DFT results

| Compound | Space group | System | Method | Remark | Result | experiment |
|---|---|---|---|---|---|---|
| MgCdSSe(11-20) slab | P3m1, #156 | 12.5 Å slab | MACE-MPA-0 (machine-learned potential) | - | surface energy per unit area 0.35 J/m² | - |
| Sr2CuO4 | I4/mmm | (001) surface, 12.1 Å film | r²SCAN | doubtful | mean density of states in a window of roughly ±0.2 eV centred on E_F 0.271 states/eV per atom | - |
| NiAs-type chromium monotelluride(11-20) slab | - | 8.3 Å slab | GGA-PBE | - | average nearest-neighbor distance ⟨d_NN⟩ 2.760 Å; height difference between the highest and lowest nuclei in the film 6.516 Å; closest atom–atom distance 2.733 Å | - |
| TiSi2C3 | P3m1, #156 | Ta_Ti (site 1 of 2), 1 in every 8 substituted | PET-OMat-S (machine-learned potential) | - | substitution energy E_sub 0.39 eV | - |
| vacancy-ordered double perovskite rubidium hexachlorotitanate(111) slab | - | 22.8 Å slab | GGA-PBEsol | - | average nearest-neighbor distance ⟨d_NN⟩ 2.586 Å; height difference between the highest and lowest nuclei in the film 19.95 Å; closest atom–atom distance 2.325 Å | - |
| W3MoS4Te4 | Pm | - | r²SCAN+D3(BJ) | - | mean density of states in a window of roughly ±0.4 eV centred on E_F 0.272 states/eV per atom | - |
| Ti2Ga | P6_3/mmc, #194 | - | GGA-PBEsol | - | ΔH_f -0.45 eV atom⁻¹ | formation enthalpy = -117 kJ/mol (give or take 0.015, by high-temperature direct synthesis calorimetry) |
| PtSn2 | - | (111) film, thickness ≈ 11 Å, In substituted for the outermost Sn | GGA-PBE | - | mean density of states in a window of roughly ±0.2 eV centred on E_F 0.444 states/eV per atom | - |
| ordered PtS0.4Se1.6 | C2/m, #12 | - | optB88-vdW | - | mean density of states in a window of roughly ±0.4 eV centred on E_F 0.196 states/eV per atom | - |
| As (arsenic) | Cmce, #64 | - | rSCAN | - | mean density of states in a window of roughly ±0.4 eV centred on E_F 0.084 states/eV per atom | - |
| SrCo2As2(101) slab | I4/mmm, #139 | 7.4 Å slab | GGA-PBE | - | average nearest-neighbor distance ⟨d_NN⟩ 2.454 Å; height difference between the highest and lowest nuclei in the film 6.365 Å; closest atom–atom distance 2.240 Å | - |
| ordered Hf0.75Ti0.25Se2 | - | Br_Se (site 1 of 4) in a sheet, 1 in every 24 substituted | GGA-PBEsol | - | work function Φ 5.09 eV | - |